[Stillinger-Weber (force field)] Hg6S2SeTe3 (space group #156): second-order elastic constant C44 = 15.53 GPa, Poisson's ratio (Hill) = 0.352, isotropic aggregate VP = 2.964 km s⁻¹, aggregate shear-wave velocity VS = 1.417 km s⁻¹, Debye temperature ΘD from the average sound velocity = 153.3 K
[PET-OMat-S (machine-learned potential)] Al4CoNi (space group #156): second-order elastic constant C44 = 56.85 GPa, Poisson's ratio (Hill) = 0.302, isotropic aggregate VP = 6.345 km s⁻¹, aggregate shear-wave velocity VS = 3.380 km s⁻¹, Debye temperature ΘD from the average sound velocity = 469.4 K
[PET-OMat-S (machine-learned potential)] Ir5CoSi3 (space group #119): second-order elastic constant C44 = 20.53 GPa, Poisson's ratio (Hill) = 0.410, isotropic aggregate VP = 4.521 km s⁻¹, aggregate shear-wave velocity VS = 1.769 km s⁻¹, Debye temperature ΘD from the average sound velocity = 243.9 K
[EAM (force field)] CuW2Ti (space group #99) (remark: doubtful: it relaxed to a cell whose proportions differ from the given one's by over 8%): second-order elastic constant C44 = 107.9 GPa, Poisson's ratio (Hill) = 0.296, isotropic aggregate VP = 4.855 km s⁻¹, aggregate shear-wave velocity VS = 2.613 km s⁻¹, Debye temperature ΘD from the average sound velocity = 348.1 K
[MACE-MPA-0 (machine-learned potential)] CuCo3WTa (space group #160): second-order elastic constant C44 = 73.72 GPa, Poisson's ratio (Hill) = 0.351, isotropic aggregate VP = 4.998 km s⁻¹, aggregate shear-wave velocity VS = 2.398 km s⁻¹, Debye temperature ΘD from the average sound velocity = 345.1 K
[PET-OMat-S (machine-learned potential)] Pb4CaTe5 (space group #87): second-order elastic constant C44 = 11.06 GPa, Poisson's ratio (Hill) = 0.286, isotropic aggregate VP = 3.018 km s⁻¹, aggregate shear-wave velocity VS = 1.651 km s⁻¹, Debye temperature ΘD from the average sound velocity = 167.5 K
[PET-OMat-S (machine-learned potential)] Cr3RuAl4 (space group P4/mmm): second-order elastic constant C44 = 111.3 GPa, Poisson's ratio (Hill) = 0.224, isotropic aggregate VP = 6.615 km s⁻¹, aggregate shear-wave velocity VS = 3.943 km s⁻¹, Debye temperature ΘD from the average sound velocity = 540.4 K
[PET-OMat-S (machine-learned potential)] CuMo4Ti5 (space group #123): second-order elastic constant C44 = 0.56 GPa, Poisson's ratio (Hill) = 0.471
[r2SCAN] AlAg2Ti (space group #225), cell parameters taken from TiCu2Al: second-order elastic constant C44 = 157.3 GPa, Poisson's ratio (Hill) = 0.403
[PBEsol] CdLi2Si (space group #225): second-order elastic constant C44 = 54.23 GPa, Poisson's ratio (Hill) = 0.320
[PET-OMat-S (machine-learned potential)] Nb6Pd7 (space group R-3m): second-order elastic constant C44 = 44.13 GPa, Poisson's ratio (Hill) = 0.345, isotropic aggregate VP = 5.145 km s⁻¹, aggregate shear-wave velocity VS = 2.506 km s⁻¹, Debye temperature ΘD from the average sound velocity = 327.6 K
[MACE-MPA-0 (machine-learned potential)] Al5Cu3NiPt (space group #99): second-order elastic constant C44 = 77.46 GPa, Poisson's ratio (Hill) = 0.411, isotropic aggregate VP = 4.968 km s⁻¹, aggregate shear-wave velocity VS = 1.935 km s⁻¹, Debye temperature ΘD from the average sound velocity = 276.6 K
[PBEsol] Fe4CrV5 (space group #123) (remark: doubtful): second-order elastic constant C44 = 77.09 GPa, Poisson's ratio (Hill) = 0.355, isotropic aggregate VP = 6.720 km s⁻¹, aggregate shear-wave velocity VS = 3.187 km s⁻¹, Debye temperature ΘD from the average sound velocity = 473.1 K
[PET-OMat-S (machine-learned potential)] SnNiPd2 (space group #123): second-order elastic constant C44 = 67.38 GPa, Poisson's ratio (Hill) = 0.329, isotropic aggregate VP = 4.649 km s⁻¹, aggregate shear-wave velocity VS = 2.347 km s⁻¹, Debye temperature ΘD from the average sound velocity = 315.1 K
[PET-OMat-S (machine-learned potential)] ZrGe2 (space group #180): second-order elastic constant C44 = 52.22 GPa, Poisson's ratio (Hill) = 0.238, isotropic aggregate VP = 5.213 km s⁻¹, aggregate shear-wave velocity VS = 3.058 km s⁻¹, Debye temperature ΘD from the average sound velocity = 382.0 K
[optB86b-vdW] GaAgTe2 (space group #115): second-order elastic constant C44 = 19.88 GPa, Poisson's ratio (Hill) = 0.358, isotropic aggregate VP = 3.310 km s⁻¹, aggregate shear-wave velocity VS = 1.555 km s⁻¹, Debye temperature ΘD from the average sound velocity = 166.3 K; vs experiment: GaAgTe2 (I-42d): longitudinal speed of sound = 2.99 km/s; GaAgTe2 (chalcopyrite, I-42d): Debye temperature = 212 K
[EAM (force field)] Pt4Pd2Co (space group #160): second-order elastic constant C44 = 58.98 GPa, Poisson's ratio (Hill) = 0.381, isotropic aggregate VP = 4.473 km s⁻¹, aggregate shear-wave velocity VS = 1.964 km s⁻¹, Debye temperature ΘD from the average sound velocity = 271.5 K
[HSE06] CrSc3N (space group #221) (remark: not the ground state): second-order elastic constant C44 = 81.67 GPa, largest atomic spin magnetic moment = 4.479 μB, Poisson's ratio (Hill) = 0.218, isotropic aggregate VP = 7.386 km s⁻¹, aggregate shear-wave velocity VS = 4.436 km s⁻¹, Debye temperature ΘD from the average sound velocity = 558.8 K
[WC] Al3NP2 (space group #156): second-order elastic constant C44 = 42.08 GPa, Poisson's ratio (Hill) = 0.301, theoretical Vickers hardness (Hv, empirical model) = 7.146 GPa, isotropic aggregate VP = 8.034 km s⁻¹, aggregate shear-wave velocity VS = 4.290 km s⁻¹, Debye temperature ΘD from the average sound velocity = 556.1 K
[PET-OMAD-S (machine-learned potential)] TiSiSe (space group P4/nmm): second-order elastic constant C44 = 86.16 GPa, Poisson's ratio (Hill) = 0.227, isotropic aggregate VP = 6.375 km s⁻¹, aggregate shear-wave velocity VS = 3.791 km s⁻¹, Debye temperature ΘD from the average sound velocity = 498.9 K
[PBEsol] Fe2CoMgB (space group #123) (remark: doubtful: the cell is unstable against strain in DFT): second-order elastic constant C44 = 63.43 GPa, Poisson's ratio (Hill) = 0.283, isotropic aggregate VP = 6.971 km s⁻¹, aggregate shear-wave velocity VS = 3.837 km s⁻¹, Debye temperature ΘD from the average sound velocity = 567.9 K
[PBEsol] CoVSi (space group #216): second-order elastic constant C44 = 118.1 GPa, Poisson's ratio (Hill) = 0.271, isotropic aggregate VP = 7.822 km s⁻¹, aggregate shear-wave velocity VS = 4.381 km s⁻¹, Debye temperature ΘD from the average sound velocity = 619.2 K
[MACE-MPA-0 (machine-learned potential)] TiBi2SrO6 (space group #146): second-order elastic constant C44 = 23.36 GPa, Poisson's ratio (Hill) = 0.363, isotropic aggregate VP = 3.841 km s⁻¹, aggregate shear-wave velocity VS = 1.782 km s⁻¹, Debye temperature ΘD from the average sound velocity = 239.6 K
[SevenNet-l3i5 (machine-learned potential)] delafossite AgScO2 (space group R-3m): second-order elastic constant C44 = 9.92 GPa, Poisson's ratio (Hill) = 0.379
[r2SCAN] wurtzite HgS (space group P63mc): second-order elastic constant C44 = 12.35 GPa, Poisson's ratio (Hill) = 0.382, isotropic aggregate VP = 3.238 km s⁻¹, aggregate shear-wave velocity VS = 1.413 km s⁻¹, Debye temperature ΘD from the average sound velocity = 159.9 K; vs experiment: HgS (cinnabar, P3121): longitudinal speed of sound = 2.4 km/s, transverse speed of sound = 1.27 km/s; HgS (phase not stated): Debye temperature = 152 K (calorimetric, extrapolated to 0 K)
[PET-MAD-S 1.6+D3(BJ) (machine-learned potential)] Po2As2Se (space group #166): second-order elastic constant C44 = 25.53 GPa, Poisson's ratio (Hill) = 0.299
[r2SCAN] Ta4V5 (space group P-3m1), on the lattice of Ta4Nb5 (remark: doubtful): second-order elastic constant C44 = 37.63 GPa, Poisson's ratio (Hill) = 0.282, isotropic aggregate VP = 3.647 km s⁻¹, aggregate shear-wave velocity VS = 2.010 km s⁻¹, Debye temperature ΘD from the average sound velocity = 254.4 K
[PBEsol] CaLiBi (space group P63/mmc): second-order elastic constant C44 = 30.67 GPa, Poisson's ratio (Hill) = 0.183, isotropic aggregate VP = 3.588 km s⁻¹, aggregate shear-wave velocity VS = 2.235 km s⁻¹, Debye temperature ΘD from the average sound velocity = 250.1 K
[SevenNet-l3i5 (machine-learned potential)] ZnCd3Te4 (space group #160): second-order elastic constant C44 = 11.52 GPa, Poisson's ratio (Hill) = 0.338, isotropic aggregate VP = 3.142 km s⁻¹, aggregate shear-wave velocity VS = 1.556 km s⁻¹, Debye temperature ΘD from the average sound velocity = 159.5 K
[MACE-MPA-0 (machine-learned potential)] PdRh4Si2 (space group #166): second-order elastic constant C44 = 79.65 GPa, Poisson's ratio (Hill) = 0.423, isotropic aggregate VP = 5.002 km s⁻¹, aggregate shear-wave velocity VS = 1.831 km s⁻¹, Debye temperature ΘD from the average sound velocity = 254.3 K
[PET-OMat-S (machine-learned potential)] ZnRu9Fe2 (space group #123): second-order elastic constant C44 = 137.9 GPa, Poisson's ratio (Hill) = 0.284, isotropic aggregate VP = 5.861 km s⁻¹, aggregate shear-wave velocity VS = 3.221 km s⁻¹, Debye temperature ΘD from the average sound velocity = 450.3 K
[Stillinger-Weber (force field)] HgCd7SeTe7 (space group #160): second-order elastic constant C44 = 18.25 GPa, Poisson's ratio (Hill) = 0.301, isotropic aggregate VP = 3.391 km s⁻¹, aggregate shear-wave velocity VS = 1.809 km s⁻¹, Debye temperature ΘD from the average sound velocity = 187.3 K